Simulation summary

[DFT-PBEsol] scheelite-type CaMoO4 (space group I41/a): a = 5.210 Å, unit-cell parameter c = 11.31 Å, calculated density = 4.329 g/cm³, nearest-neighbor distance averaged over all atoms = 1.887 Å, average distance between Ca and its 8 nearest neighbours = 2.439 Å; vs expt.: a = 5.224, c = 11.427 Å (tetragonal scheelite, synchrotron powder XRD), density 4.35 g/cm³
[DFT-r2SCAN] YLa2Mg (space group P4mm), -1.6% biaxial strain in the (001) plane: a = 3.719 Å, unit-cell parameter c = 9.425 Å, calculated density = 4.982 g/cm³, nearest-neighbor distance averaged over all atoms = 3.435 Å, smallest first-neighbour distance of yttrium = 3.303 Å, longest Y–neighbour distance in the first coordination sphere = 3.719 Å
[DFT-r2SCAN] SnCr2MnO6 (space group R3): a = 5.169 Å, unit-cell parameter c = 13.82 Å, calculated density = 5.821 g/cm³, nearest-neighbor distance averaged over all atoms = 1.993 Å
[DFT-r2SCAN] ordered CuScS0.5Te1.5 (space group C2), +0.5% biaxial strain in the (100) plane: a = 13.72 Å, cell length b = 4.449 Å, unit-cell parameter c = 6.467 Å, calculated density = 5.575 g/cm³, nearest-neighbor distance averaged over all atoms = 2.463 Å, smallest first-neighbour distance of sulfur = 2.262 Å
[DFT-r2SCAN] TiSi2C3 (space group Imm2): a = 3.140 Å, cell length b = 9.579 Å, unit-cell parameter c = 4.488 Å, calculated density = 3.446 g/cm³, nearest-neighbor distance averaged over all atoms = 1.912 Å
[HSE06+D3] ordered Ti0.25Zr0.75S0.25Se1.75 (space group P3m1), +1% biaxial strain in the (0001) plane: a = 3.744 Å, unit-cell parameter c = 24.83 Å, calculated density = 4.995 g/cm³, nearest-neighbor distance averaged over all atoms = 2.637 Å, smallest first-neighbour distance of selenium = 2.589 Å, longest Se–neighbour distance in the first coordination sphere = 2.691 Å
[DFT-HSE06] YHOSe (space group P21/m), -4.5% biaxial strain in the (001) plane: a = 5.442 Å, cell length b = 3.819 Å, unit-cell parameter c = 6.609 Å, calculated density = 4.820 g/cm³, nearest-neighbor distance averaged over all atoms = 1.748 Å, smallest first-neighbour distance of selenium = 2.739 Å
[DFT-HSE06] YAgSSe (space group Cmm2): a = 9.181 Å, cell length b = 9.696 Å, unit-cell parameter c = 4.173 Å, calculated density = 5.504 g/cm³, nearest-neighbor distance averaged over all atoms = 2.682 Å
[DFT-r2SCAN] VCo3Ga2 (space group P4/mmm): a = 2.711 Å, unit-cell parameter c = 9.385 Å, calculated density = 8.842 g/cm³, nearest-neighbor distance averaged over all atoms = 2.465 Å
[DFT-r2SCAN] ZnFe2MnN (space group P4/mmm), +2% biaxial strain in the (110) plane: a = 3.782 Å, unit-cell parameter c = 4.098 Å, calculated density = 6.972 g/cm³, nearest-neighbor distance averaged over all atoms = 2.070 Å, smallest first-neighbour distance of nitrogen = 1.891 Å, out-of-plane strain normal to (110) = -1.376 %
[DFT-r2SCAN] CuMoTi (space group P4/nmm): a = 3.136 Å, unit-cell parameter c = 8.829 Å, calculated density = 7.931 g/cm³, nearest-neighbor distance averaged over all atoms = 2.623 Å, smallest first-neighbour distance of titanium = 2.631 Å, longest Ti–neighbour distance in the first coordination sphere = 2.739 Å
[DFT-r2SCAN] Co2IrNb (space group P4/mmm), -0.8% biaxial strain in the (110) plane: a = 3.723 Å, unit-cell parameter c = 3.667 Å, calculated density = 13.17 g/cm³, nearest-neighbor distance averaged over all atoms = 2.613 Å, smallest first-neighbour distance of iridium = 2.613 Å, longest Ir–neighbour distance in the first coordination sphere = 2.650 Å
[DFT-r2SCAN] orthorhombic FeS2, -0.75% biaxial strain in the (001) plane: a = 4.395 Å, cell length b = 5.361 Å, unit-cell parameter c = 3.392 Å, calculated density = 4.986 g/cm³, nearest-neighbor distance averaged over all atoms = 2.200 Å, smallest first-neighbour distance of sulfur = 2.193 Å; vs expt.: FeS2 (marcasite, Pnnm): a = 4.447, b = 5.429, c = 3.385 Å (single crystal, 160 K, Pnnm setting, single-crystal X-ray diffraction, on the paper's own axes); unstrained FeS2 (marcasite, Pnnm): density 4.9 g/cm³ (specific gravity)
[DFT-HSE06] CsIO3 (space group Pmn21): a = 6.709 Å, cell length b = 4.722 Å, unit-cell parameter c = 6.732 Å, calculated density = 4.794 g/cm³, nearest-neighbor distance averaged over all atoms = 2.091 Å; vs expt.: CsIO3 (phase not stated): density 4.99 g/cm³ (X-ray density, X-ray diffraction)
[DFT-r2SCAN] V2MgO6 (space group C2/m), +0.8% biaxial strain in the (001) plane (remark: doubtful: this method may have relaxed the cell to another structure than the given one): a = 9.834 Å, cell length b = 3.471 Å, unit-cell parameter c = 6.973 Å, calculated density = 3.135 g/cm³, nearest-neighbor distance averaged over all atoms = 1.733 Å, smallest first-neighbour distance of oxygen = 1.627 Å; vs expt.: V2MgO6 (C2/m): a = 9.279, b = 3.502, c = 6.731 Å (powder, X-ray diffraction, on the paper's own axes)
[DFT-r2SCAN] Zn5Au (space group P-62m), -1% biaxial strain in the (0001) plane: a = 4.739 Å, unit-cell parameter c = 4.427 Å, calculated density = 10.11 g/cm³, nearest-neighbor distance averaged over all atoms = 2.710 Å, smallest first-neighbour distance of zinc = 2.703 Å, longest Zn–neighbour distance in the first coordination sphere = 2.804 Å